compound & space group & experimental value & theory & remark & result \\
\hline
Sm$_{2}$SCl$_{4}$ & C2/c & volume 24.13 Å³/atom (diffraction) & GGA-PBE & - & volume 24.9 Å³/atom \\
Rb$_{2}$NaHoF$_{6}$ & I4/m & - & HSE06 hybrid DFT & 4f levels left out & computed least direct gap 8.74 eV \\
SrCaTb$_{3}$Si$_{3}$ & P-31m & - & r2SCAN meta-GGA & 4f moments left out & largest atomic moment 0.06 μB; magnetisation 0.05 T; size of the spin polarisation at Fermi level 19 %; lead of parallel spins over the best other order 19 meV per magnetic atom \\
AgPS$_{3}$ & C2/m & - & HSE06 hybrid DFT & - & computed least direct gap 2.67 eV \\